## cubic Ta7Fe (Im-3m, #229)
EAM (force field) results
remark: without LO-TO splitting
highest optical phonon frequency at Γ: 192 cm^-1

## orthorhombic WRu2Al6 (Fmmm, #69)
PET-OMat-S (machine-learned potential) results
remark: without LO-TO splitting
highest optical phonon frequency at Γ: 392 cm^-1

## orthorhombic Sr3Mn2O5 (Cmmm, #65)
SevenNet-l3i5 (machine-learned potential) results
remark: without LO-TO splitting
highest optical phonon frequency at Γ: 400 cm^-1

## Ag2BiGaSe4 (C2/m)
PET-OMat-S (machine-learned potential) results
remark: without LO-TO splitting
highest optical phonon frequency at Γ: 166 cm^-1

## Mg2GeO4 (Cmc21)
SevenNet-0 (machine-learned potential) results
remark: without LO-TO splitting
highest optical phonon frequency at Γ: 733 cm^-1
measured: Mg2GeO4 (Fd-3m): highest zone-centre phonon = 777 cm⁻¹ (powder, Raman)

## ScGaAlN3 (P3m1), +1.8% shear strain between [0001] and [11-20]
DFT-PBEsol results
remark: without LO-TO splitting
highest optical phonon frequency at Γ: 702 cm^-1

## cubic Li3SO4F (P-43m, #215)
DFT-PBEsol results
remark: without LO-TO splitting
highest optical phonon frequency at Γ: 1088 cm^-1

## cubic Pt7Co (Fm-3m, #225)
DFT-HSE06 results
remark: doubtful; without LO-TO splitting
highest optical phonon frequency at Γ: 206 cm^-1

## Ca3SO6 (R-3)
WC results
remark: without LO-TO splitting
highest optical phonon frequency at Γ: 774 cm^-1

## tetragonal In2GaBSb4 (I-42m, #121)
DFT-PBEsol results
remark: without LO-TO splitting
highest optical phonon frequency at Γ: 493 cm^-1

## tetragonal LaCoAuGa2 (P4/nmm, #129)
rVV10 results
remark: without LO-TO splitting
highest optical phonon frequency at Γ: 238 cm^-1

## cubic Ti3GaC (Pm-3m, #221)
vdW-DF results
remark: without LO-TO splitting
highest optical phonon frequency at Γ: 659 cm^-1